Computed values

When VNiTeS3 in P3 is calculated with r2SCAN+rVV10, the D_calc is 4.90 g/cm^3, the energy above the lowest-energy combination of other phases is 99 meV/atom, the crystal binding energy relative to isolated atoms is 4.23 eV/atom and the Fermi-level density of states is 0.36 per eV per atom. We ran r2SCAN+rVV10 on Mg5CBi2 in I-4m2 and found that its ΔEf is -0.13 eV/atom. We ran r2SCAN+U on Mn2NiSb2O10 in P42/mnm and found that its D_calc is 6.11 g/cm^3 and its energy above the lowest-energy combination of other phases is 37 meV/atom. We ran HSE06 hybrid DFT on chromium rhodium oxide (CrRh3O6) in P21/c and found that its volume is 10.2 A^3/atom. We ran r2SCAN+U on zinc vanadium oxide (ZnV4O9) in P4/n and found that its maximum altermagnetic splitting ΔE_max is 0.22 eV, its avg. altermagnetic splitting ΔE_avg is 0.051 eV and its energy gain of the most stable altermagnetic configuration over the lowest non-altermagnetic one is 0.0 meV per magnetic atom. When gallium oxide (Ga2O) in P-3m1 is calculated with r2SCAN meta-GGA, the volume is 14.1 A^3/atom. We ran r2SCAN+DMFT at 600 K with a fixed double counting, paramagnetic on tantalum niobium carbide (Ta2NbC3) in Immm and found that its charge gap of the paramagnetic DMFT solution is 0.0 eV, its m*/m_band (DMFT) is 1.03, its Sommerfeld coefficient γ per formula unit from DMFT is 4.1 mJ/(mol K²), its largest instantaneous local magnetic moment along one axis from DMFT is 1.64 Bohr magnetons and its largest long-lived local moment of the paramagnet along a single axis from dynamical mean-field theory is 0.08 Bohr magnetons. We ran r2SCAN meta-GGA on LiYVO4 in Cmcm and found that its calculated energy gap is 0.93 eV. We ran r2SCAN+U on copper iron hafnium oxide (CuFeHf2O6) in P-1 and found that its ΔEf is -2.78 eV/atom. As measured, Ti5Si4 (P41212) has a Young's modulus of 241 GPa (polycrystal, nanoindentation at 50 mN). We ran r2SCAN meta-GGA on Ti5Si4 in Pnma and found that its shear modulus is 101.4 GPa and its Young's modulus is 248 GPa. When Co3AsO6 in R3 is calculated with r2SCAN+U, the D_calc is 6.00 g/cm^3 and the energy above the lowest-energy combination of other phases is 36 meV/atom. When FeGeTe3 in Pca21 is calculated with r2SCAN+rVV10, the ΔEf is 0.03 eV/atom.